Calculations on AgInTe2 (R3m) with HSE03 (remark: without LO-TO splitting) yield a top zone-centre optical mode of 191 1/cm. In the lab, AgInTe2 (I-42d) shows a highest zone-centre phonon of 168 cm⁻¹ (far-infrared reflectivity).
With r2SCAN+D4, we obtain for Rb₄TlF₅ (I4) a volume of 22 Å³ per atom.
With DFT (r2SCAN), we obtain for TaIrPtZn (I-4m2) a volume of 15 Å³ per atom.
With DFT (r2SCAN), we obtain for Ti8PbGe3 (Imm2) a calculated bandgap energy of 0.0 eV.
Calculations on NiTe (Cmcm) with DFT (r2SCAN) yield a volume of 19 Å³ per atom. As measured, NiTe (P63/mmc) has a volume of 18.15 Å³/atom (diffraction).
With hybrid DFT (HSE06), we obtain for Y3Al2InN6 (C2/m) an electron band mass of 0.45 m0.
With PBEsol+DMFT, we obtain for Ta5Co (P2/m) a largest persistent d-electron local moment in the paramagnet of 0.521 μB, a largest equal-time local magnetic moment of any d shell of 1.552 μB and an effective mass enhancement of 1.439.
With DFT (r2SCAN), we obtain for Pb₃SnSTe₃ (R3m) (+2% uniaxial strain along [0001]) a calculated minimum direct band gap of 0.876 eV.
With DFT (r2SCAN), we obtain for ScTiP2 (R-3m) a calculated bandgap energy of 0.0 eV.
Calculations on ordered YSb₀.₂P₀.₈ (Immm) (+2.25% shear strain between [010] and [001]) with DFT-PBEsol (remark: without LO-TO splitting) yield a top zone-centre optical mode of 302 1/cm.
Calculations on SrIn2P2 (R-3m) with PET-OMAD-S (machine-learned potential) yield a bulk modulus B of 54 GPa.
With DD-r2SCANH, we obtain for BaTiO₃ (R-3) a calculated minimum direct band gap of 6.060 eV. Experimentally, BaTiO3 (tetragonal, P4mm) has a smallest direct gap of 3.13 eV (single crystal, 298 K, from k^2 extrapolation, optical absorption edge).
With revTPSS, we obtain for Mo₂PdTe₃Se₃ (R3) a total magnetic moment per atom of 0.2 μB per atom.
With DFT-PBEsol, we obtain for NaGdSe2 (R-3m) (-2.4% biaxial strain in the (0001) plane) a lowest Γ-point phonon frequency excluding acoustic modes (imaginary reported as negative) of 111.8 1/cm.
Calculations on LiICl₂ (P6₃/mmc) with revM11 yield a calculated bandgap energy of 7.2 eV.
With rVV10, we obtain for SrAuIn₂Ge (I4mm) (-0.5% uniaxial strain along [110]) a DOS within ~0.2 eV of E_F of 0.286 states/eV per atom, a total energy per atom referenced to zero strain of 0.161 meV per atom and a longitudinal stress in uniaxial tension (+) or compression (−) of -0.313 GPa.